| crystal | space group | case | lab value | method | remark | result |
|---|---|---|---|---|---|---|
| PtPdSi2 | P2_1/m | (010) surface, 3.6 Å thick film | - | DFT (PBEsol) | - | work function 4.9 eV |
| Hf2MoSiC4 | P3m1 | tantalum replacing hafnium (site 1 of 2), 1-in-8 replacement | - | DFT (LDA) | doubtful: it includes the strain energy of another functional's geometry | substitution energy 0.4 eV |
| ordered W0.5Mo0.5S2 | P-6m2 | neutral vacant molybdenum site, 24-atom cell, chemical potentials of the pure elements | - | PBE+D3(BJ) | - | formation energy 6.9 eV |
| ordered MgS0.5Te0.5 | P3m1 | - | - | vdW-DF-C09 | - | volume 28 Å³ per atom |
| Ru3Pt | Imm2 | neutral ruthenium on the platinum site, Ru-rich limit, 36-atom supercell | - | r2SCAN+rVV10+SOC | doubtful: it includes the strain energy of another functional's geometry | formation energy -0.2 eV |
| CoAg | P-6m2 | - | - | DFT (PBEsol) | - | volume 14 Å³ per atom |
| NaScSTe | R3m | (11-20) surface, 6.0 Å film | - | hybrid DFT (HSE06) | - | theoretical band gap 1.9 eV |
| α-Si3N4 | - | neutral nitrogen self-interstitial, simulation box of 28 atoms | undoped Si3N4 (P31c): optical gap = 5.6 eV (powder, diffuse reflectance edge) | HSE06@PBE | - | theoretical widest gap near the Fermi level 2.456 eV; theoretical gap between filled and empty levels 2.089 eV; net spin moment of the cell 1 μB; largest spin moment on one atom 0.189 μB |
| MgZn2O3 | P3m1 | - | - | DFT (r2SCAN) | - | mean electronic relative permittivity 3.752; long-wavelength refractive index (mean over directions) 1.937 |
| ordered Hf0.5Zr0.5SiO4 | I-4m2 | neutral vacant oxygen site (site 1 of 2), 36-atom cell, chemical potentials of the pure elements | - | DFT (PBE) | doubtful | formation energy 5.6 eV |
| TaWS2Se2 | P3m1 | neutral vacant tantalum site, 24-atom cell, chemical potentials of the pure elements | - | DFT (r2SCAN) | doubtful: it includes the strain energy of another functional's geometry | formation energy 4.4 eV |
| 3R-MoSe2 | - | sheet, number of layers: 2 | - | TPSS | doubtful | electron affinity 4.0 eV |